compound; space group; case; functional; remark; result; experimental value
orthorhombic Ca2Si; Pnma; -3% uniaxial strain along [010]; PW91; -; calculated Eg^dir 0.396 eV; unstrained Ca2Si (Pnma): band gap = 0.9 eV (298 K)
ScN; P6_3mc; with the lattice vectors of InN; PW91; without LO-TO splitting; ω_max(Γ) 497 1/cm; ScN (Fm-3m): highest zone-centre phonon = 340.7 cm⁻¹ (film, spectroscopic ellipsometry)
TaNbCN; P4/mmm; +1.5% [001] uniaxial strain; PBE; -; calculated E_gap 0.00 eV; -
AlB5N4P2; P3m1; -; PBE+D3(BJ); doubtful; density of states within about 0.4 eV of the Fermi energy 0.119 states/eV per atom; -
ordered Sn0.5Ge0.5; P3m1; (0001)-plane biaxial strain: +1.2%; PET-OMat-S (machine-learned potential); -; average volume per atom 30.8 Å³/atom; -
Tb2NiCd8; P4/mmm; -; PBE; -; average volume per atom 23.2 Å³/atom; -
ordered Cd0.5Zn0.5F2; Cmmm; external pressure of 9 GPa; PBEsol+D3; -; calculated Eg^dir 3.226 eV; -
Cu2Sb2Se5; -; two-dimensional crystal, +1% in-plane biaxial strain; vdW-DF-cx; -; density of states within about 0.2 eV of the Fermi energy 0.667 states/eV per atom; -